## In₂GaP₃ (I4̄m2)
HSE06+D3(BJ) results
calculated lowest direct band-gap energy E_dir: 1.738 eV

## Sn2BiTaO6 (Pmm2)
r2SCANh results
calculated lowest direct band-gap energy E_dir: 2.595 eV

## B4 magnesia, +1.5% biaxial strain in the (0001) plane
GW (G0W0@PBE) results
calculated lowest direct band-gap energy E_dir: 5.371 eV
observed: unstrained MgO (rock salt, Fm-3m): band gap 7.7 eV

## TiSiC₂ (P3m1)
DFT-LDA results
calculated lowest direct band-gap energy E_dir: 1.218 eV

## cubic perovskite barium titanium oxide
HSE06 hybrid DFT results
calculated lowest direct band-gap energy E_dir: 3.266 eV
observed: band gap 3.41 eV (thermal gap from high-temperature equilibrium conductivity (above 600 C), conductivity minimum vs PO2)

## LaAsS₃ (P2₁/m)
GGA-PBE results
calculated lowest direct band-gap energy E_dir: 1.357 eV

## geikielite (magnesium metatitanate)
GGA-PBEsol results
calculated lowest direct band-gap energy E_dir: 3.542 eV
observed: band gap 3.7 eV (geikielite)

## CdZn₅O₆ (P3m1), -1.5% biaxial strain in the (0001) plane
GLLB-SC results
calculated lowest direct band-gap energy E_dir: 1.339 eV

## ordered Hf₀.₅Zr₀.₅SiO₄ (I4̄m2), +3% uniaxial strain along [001], other dimensions held
HSE06@PBE results
calculated lowest direct band-gap energy E_dir: 7.058 eV

## AlGa₂N₃ (P3m1)
HSE06 hybrid DFT results
calculated lowest direct band-gap energy E_dir: 3.427 eV
observed: AlGa2N3 (alloy, P63mc): band gap 4.09 eV (film, photoluminescence peak)

## ZrO₂ (zirconium oxide) (Pca2₁), -1.2% uniaxial strain along [100]
HSE06@PBE results
calculated lowest direct band-gap energy E_dir: 6.038 eV
observed: unstrained ZrO2 (monoclinic, P21/c): smallest direct gap 5.3 eV (electron energy loss spectroscopy)

## ordered In₀.₅Al₀.₅N (Cm)
r2SCAN meta-GGA results
calculated lowest direct band-gap energy E_dir: 1.607 eV
observed: In0.5Al0.5N (alloy, wurtzite, P63mc): optical gap 2.56 eV (film, sputtered on sapphire, degenerate n-type 10^20-10^21 cm-3, Burstein-Moss shifted)

## ordered W₀.₅Mo₀.₅Te₂, sheet
PW91 results
calculated lowest direct band-gap energy E_dir: 1.055 eV

## ordered BeI₁.₂₅Br₀.₇₅ (P1), -1.5% biaxial strain in the (001) plane
HSE06@PBE results
calculated lowest direct band-gap energy E_dir: 5.311 eV

## MoTe2, sheet
rSCAN results
calculated lowest direct band-gap energy E_dir: 1.128 eV

## PbSiP2 (P3m1), +1.6% biaxial strain in the (0001) plane, other dimensions held
DFT-LDA results
calculated lowest direct band-gap energy E_dir: 0.548 eV